At the LAK level, trigonal Se (remark: without LO-TO splitting) shows a highest phonon wavenumber at q = 0 (without LO–TO splitting) of 257 cm^-1. In the lab, it shows a highest zone-centre phonon of 233 cm⁻¹ (trigonal, vibrational spectroscopy). According to GGA-PBEsol, Fe2CoAl (space group P4/mmm) (remark: without LO-TO splitting) has a highest phonon wavenumber at q = 0 (without LO–TO splitting) of 333 cm^-1. According to GGA-PBEsol, MgZn3O4 (space group P3m1) (remark: without LO-TO splitting) has a highest phonon wavenumber at q = 0 (without LO–TO splitting) of 586 cm^-1. According to GGA-PBEsol, Sr2LaTaO6 (space group R-3) (remark: without LO-TO splitting) has a highest phonon wavenumber at q = 0 (without LO–TO splitting) of 767 cm^-1. According to PET-OMat-S (machine-learned potential), Pb2TiMnO6 (space group P4/mmm) (remark: without LO-TO splitting) has a highest phonon wavenumber at q = 0 (without LO–TO splitting) of 623 cm^-1. According to SevenNet-l3i5 (machine-learned potential), LiInSe2 (space group P-4m2) (remark: without LO-TO splitting) has a highest phonon wavenumber at q = 0 (without LO–TO splitting) of 323 cm^-1. At the PET-OMat-S (machine-learned potential) level, Ag4CuNiSn2 (space group Pm) (remark: without LO-TO splitting) shows a highest phonon wavenumber at q = 0 (without LO–TO splitting) of 175 cm^-1. At the GGA-PBEsol level, Cd2Zn2Se2TeS (space group P3m1) (remark: without LO-TO splitting) shows a highest phonon wavenumber at q = 0 (without LO–TO splitting) of 304 cm^-1. At the DFT-LDA level, AgRu3 (space group Pm-3m) (remark: doubtful; without LO-TO splitting) shows a highest phonon wavenumber at q = 0 (without LO–TO splitting) of 232 cm^-1. According to PW91, CdZnO2 (space group P-4m2) (remark: without LO-TO splitting) has a highest phonon wavenumber at q = 0 (without LO–TO splitting) of 476 cm^-1. According to SevenNet-0 (machine-learned potential), Nb3WO8 (space group Cmmm) (remark: doubtful: it relaxed to a cell whose proportions differ from the given one's by over 8%; without LO-TO splitting) has a highest phonon wavenumber at q = 0 (without LO–TO splitting) of 587 cm^-1. At the PET-OMAD-S (machine-learned potential) level, LiPbI3 (space group Pm-3m) (remark: without LO-TO splitting) shows a highest phonon wavenumber at q = 0 (without LO–TO splitting) of 84 cm^-1. At the GGA-PBE level, Li3SbO4 (space group P-43m) (remark: without LO-TO splitting) shows a highest phonon wavenumber at q = 0 (without LO–TO splitting) of 740 cm^-1. According to GGA-PBE, Mg2CdZnO4 (space group P3m1) (+3.6% equibiaxial strain in (11-20)) (remark: without LO-TO splitting) has a highest phonon wavenumber at q = 0 (without LO–TO splitting) of 567 cm^-1. According to SevenNet-l3i5 (machine-learned potential), YNbO4 (space group Imm2) (remark: without LO-TO splitting) has a highest phonon wavenumber at q = 0 (without LO–TO splitting) of 854 cm^-1. Experiment gives YNbO4 (M fergusonite (monoclinic), C2/c) a highest zone-centre phonon of 832 cm⁻¹ (Raman-active modes only, Raman spectroscopy). According to GFN1-xTB (tight binding), ZrMoS4 (space group P-6m2) (-0.8% equibiaxial strain in (0001)) (remark: doubtful: it relaxed to a cell whose proportions differ from the given one's by over 8%; without LO-TO splitting) has a highest phonon wavenumber at q = 0 (without LO–TO splitting) of 372 cm^-1. At the GGA-PBE level, CdHgS2 (space group P-4m2) (-2.25% biaxial strain in the (001) plane) (remark: without LO-TO splitting) shows a highest phonon wavenumber at q = 0 (without LO–TO splitting) of 273 cm^-1. According to MACE-MPA-0 (machine-learned potential), Zr3Ti2O10 (space group I4/mmm) (remark: without LO-TO splitting) has a highest phonon wavenumber at q = 0 (without LO–TO splitting) of 659 cm^-1. At the PET-OMat-S (machine-learned potential) level, BaSn2 (space group P-3m1) (remark: without LO-TO splitting) shows a highest phonon wavenumber at q = 0 (without LO–TO splitting) of 140 cm^-1. At the PET-MAD-S 1.6 (machine-learned potential) level, AlPb2PS6 (space group Fm-3m) (remark: without LO-TO splitting) shows a highest phonon wavenumber at q = 0 (without LO–TO splitting) of 369 cm^-1. According to SevenNet-l3i5+D3(BJ) (machine-learned potential), LiYF2I2 (space group R3m) (remark: without LO-TO splitting) has a highest phonon wavenumber at q = 0 (without LO–TO splitting) of 523 cm^-1. According to rev-vdW-DF2, CdCl2-type CoCl2 (space group R-3m) (remark: without LO-TO splitting) has a highest phonon wavenumber at q = 0 (without LO–TO splitting) of 256 cm^-1. According to Tersoff (force field), GeSi3 (space group P-4m2) (+3.6% equibiaxial strain in (100)) (remark: without LO-TO splitting) has a highest phonon wavenumber at q = 0 (without LO–TO splitting) of 495 cm^-1. In experiments on Si0.75Ge0.25 (diamond-type random alloy, Fd-3m), the highest zone-centre phonon is 502 cm⁻¹ (film, 300 K, Raman scattering). According to GGA-PBEsol, Ga2AlN3 (space group P3m1) (+2% equibiaxial strain in (0001)) (remark: without LO-TO splitting) has a highest phonon wavenumber at q = 0 (without LO–TO splitting) of 731 cm^-1. According to GGA-PBE, Na4GeCS6 (space group Cm) (remark: without LO-TO splitting) has a highest phonon wavenumber at q = 0 (without LO–TO splitting) of 931 cm^-1. At the GGA-PBEsol level, HfNiSi (space group F-43m) (-1.5% equibiaxial strain in (001)) (remark: without LO-TO splitting) shows a highest phonon wavenumber at q = 0 (without LO–TO splitting) of 330 cm^-1. According to r²SCAN, a nanosheet of TaSe2 (remark: without LO-TO splitting) has a highest phonon wavenumber at q = 0 (without LO–TO splitting) of 265 cm^-1. At the PET-OMAD-S (machine-learned potential) level, MgZnO2 (space group P-6m2) (+1.6% [0001] uniaxial strain, lateral dimensions fixed) (remark: without LO-TO splitting) shows a highest phonon wavenumber at q = 0 (without LO–TO splitting) of 506 cm^-1. According to GGA-PBE, a nanosheet of HfSTe (remark: without LO-TO splitting) has a highest phonon wavenumber at q = 0 (without LO–TO splitting) of 284 cm^-1. At the GGA-PBEsol level, MgZnSn2O6 (space group R3) (2 GPa) (remark: without LO-TO splitting) shows a highest phonon wavenumber at q = 0 (without LO–TO splitting) of 621 cm^-1. At the r²SCAN level, TaBGe2 (space group P3m1) (remark: without LO-TO splitting) shows a highest phonon wavenumber at q = 0 (without LO–TO splitting) of 561 cm^-1. At the GGA-PBEsol level, fluorite-type TiH2 (uniaxial strain ε = -1.2% along [111]) (remark: without LO-TO splitting) shows a highest phonon wavenumber at q = 0 (without LO–TO splitting) of 1338 cm^-1.